Simulation summary

Crystal & Space group & Method & Average volume per atom [Å³ per atom] & experiment \\
\hline
bismuth trichloride & Cmcm, #63 & r²SCAN & 26.4 & BiCl3 (Pna21): volume 27.58 Å³/atom (diffraction) \\
Ba2Au & P-3m1, #164 & PBE & 50.5 & - \\
NaLaSiSe4 & Ama2, #40 & r²SCAN & 26.5 & - \\
ScOs2SiC & Cmcm, #63 & r²SCAN & 14.4 & - \\
Ba2Sc3Rh9 & Immm, #71 & r²SCAN & 18.9 & - \\
Ruddlesden-Popper Eu2TiO4 & - & r²SCAN & 13.3 & - \\
Mg2TiNi2 & I4/mmm, #139 & r²SCAN & 15.5 & - \\
Rb2CaMgCl6 & P-3m1 & r2SCAN+rVV10 & 28.4 & - \\